{"compound": "Y4Ni3HfO14", "space_group": "R-3m", "system": "(10-11) surface, no spin", "method": "r²SCAN+U", "remark": "may be polar", "surface energy [J/m2]": 1.5}
{"compound": "CsSn3SiB7N7F11", "space_group": "P1", "method": "hybrid DFT (HSE06)", "formation energy [eV/atom]": -2.1}
{"compound": "Ti5Si3", "space_group": "I4/mcm", "method": "DFT (r2SCAN)", "shear modulus [GPa]": 82, "Young's modulus [GPa]": 209, "experiment": "Ti5Si3 (P63/mcm): shear modulus = 96 GPa (single crystal, Hill average of elastic constants measured by resonance), Young's modulus = 268 GPa (nanoindentation)"}
{"compound": "(001)-oriented Si5C2N4 surface", "space_group": "Cm", "method": "DFT (r2SCAN)", "remark": "may be polar", "surface energy [J/m2]": 3.2}
{"compound": "Rh5Ge3", "space_group": "Pbam", "method": "DFT (r2SCAN)", "rise of the highest Raman-active line for 1% of linear compression [cm⁻¹]": 5.20}
{"compound": "MnFeSi2", "space_group": "P21", "method": "DFT (r2SCAN)", "formation energy [eV/atom]": -0.3}
{"compound": "Nb3PoBr3Cl4", "space_group": "P3m1", "method": "DFT (r2SCAN)", "electronic permittivity by r2SCAN": 6.04}
{"compound": "LuZnAlC2", "space_group": "P3m1", "method": "hybrid DFT (HSE06)", "magnetic moment [μB/atom]": 0.0}
{"compound": "Cu3Ga5Al3", "space_group": "I4mm", "method": "DFT (r2SCAN)", "magnetic moment [μB/atom]": 0.0}
{"compound": "Pd4BH3", "space_group": "Pbam", "method": "DFT (r2SCAN)", "volume [Å³/atom]": 10}
{"compound": "Mg3CdSb4", "space_group": "P21", "method": "r²SCAN+rVV10", "formation energy [eV/atom]": -0.3}
{"compound": "Hg2TaNbO6", "space_group": "P3", "method": "hybrid DFT (HSE06)", "calculated least direct gap [eV]": 3.60, "calculated band gap with spin-orbit coupling [eV]": 3.23, "density [g/cm³]": 6.99, "energy above competing phases [meV/atom]": 24}
{"compound": "AlSiCN", "space_group": "Pmc21", "method": "Boltzmann equation in r²SCAN", "share of the lattice thermal conductivity that is tunnelling between modes at 300 K by the Boltzmann equation in r2SCAN [%]": 0.80, "ratio of the best direction's lattice thermal conductivity to the worst's at 300 K by the Boltzmann equation in r2SCAN": 1.44, "lattice thermal conductivity in r2SCAN at 300 K in the worst direction [W/(m K)]": 194.6, "mean width of the phonons, as a share of their frequency, at 300 K by the Boltzmann equation in r2SCAN [%]": 0.17, "mean lattice thermal conductivity at 300 K by the Boltzmann equation in r2SCAN [W/(m K)]": 233.49}
{"compound": "Na3MgP", "space_group": "P4/nmm", "system": "spin-orbit: if heavy", "method": "DFT (r2SCAN)", "phonon-limited resistivity at 300 K along the best direction in r2SCAN, with any correction for spin-orbit coupling [μΩ cm]": 8.61, "ratio of the highest to the lowest resistivity by direction in r2SCAN, with any correction for spin-orbit coupling": 26.21, "phonon-limited resistivity at 77 K by Ziman's formula in r2SCAN, with any correction for spin-orbit coupling [μΩ cm]": 2.49, "rise of the phonon-limited resistivity with temperature at 300 K in r2SCAN, with any correction for spin-orbit coupling [% per K]": 0.349, "Drude lifetime of the electrons at 300 K in r2SCAN, with any correction for spin-orbit coupling [fs]": 38.0, "plasma energy in r2SCAN [eV]": 3.19}
{"compound": "MgAl2O4 spinel", "space_group": "Fd-3m", "system": "(100) surface", "method": "DFT (r2SCAN)", "remark": "may be polar", "surface energy [J/m2]": 2.5, "experiment": "MgAl2O4 (spinel, Fd-3m): mean surface energy = 1.8 J/m² (surface enthalpy, derived indirectly, oxide melt solution calorimetry)"}
{"compound": "MgRu2O8", "space_group": "P1", "system": "(001) surface", "method": "r²SCAN+rVV10", "surface energy [J/m2]": 0.2}
{"compound": "Zn2SnSiP4", "space_group": "I-4", "method": "HSE06+D3", "calculated band gap [eV]": 2.0}
{"compound": "RhSbAs", "space_group": "P21/c", "system": "(010) surface", "method": "DFT (r2SCAN)", "surface energy [J/m2]": 1.1}
{"compound": "HfI", "space_group": "P4/nmm", "method": "r²SCAN+D4", "volume [Å³/atom]": 28}
{"compound": "(11-23)-oriented Rb2Na2Sn2Sb2BrCl surface", "space_group": "R3m", "method": "r²SCAN+rVV10", "remark": "may be polar", "surface energy [J/m2]": 0.5}
{"compound": "(101)-oriented TiSi5O12 surface", "space_group": "C2", "method": "DFT (r2SCAN)", "ionization potential [eV]": 8.2}
{"compound": "LiAlGe6", "space_group": "P-1", "system": "(103) surface", "method": "r²SCAN+rVV10", "surface energy [J/m2]": 1.1}
{"compound": "1T-GeS2", "space_group": "P-3m1", "method": "HSE06+D3", "calculated least direct gap [eV]": 2.11, "density [g/cm³]": 4.04, "energy above competing phases [meV/atom]": 93, "experiment": "GeS2 (orthorhombic, Fdd2): density = 2.942 g/cm³ (287 K)"}
{"compound": "Cs3Al3OSe4S", "space_group": "P-1", "method": "DFT (r2SCAN)", "calculated least direct gap [eV]": 3.45}